[r2SCAN] CsKRuI6 (R-3m), superlattice with 2/2 periodicity: magnetization M = 0.22 μ_B/atom
[optB86b-vdW] CaNiPdGeSi (P4/nmm), 1 + 1 superlattice: DOS within ~0.4 eV of EF = 0.525 states/eV per atom
[r2SCAN] Zn4S2TeSe (I-4), 1 + 1 superlattice: effective mass of electrons = 0.16 m0
[r2SCAN+D3(BJ)] GeBiSe (C2/m) (remark: doubtful: the gap is so narrow that the bands may be crossed or inverted): calculated Eg = 0.02 eV
[rSCAN] Ba2PtCuSb2 (P-6m2): DOS within ~0.4 eV of EF = 0.412 states/eV per atom
[r2SCAN] Pt10SnPb (Pmma), superlattice with 2/2 periodicity: mean interatomic distance between lead and its 12 nearest neighbouring atoms = 2.875 Å
[SevenNet-l3i5 (machine-learned potential)] BaHgO2 (R-3m): average volume per atom = 25.2 A^3/atom [measured: BaHgO2 (P6322): volume = 20.59 Å³/atom (diffraction)]
[HSE06] YLa3O (Pm-3m): calculated Eg = 0.00 eV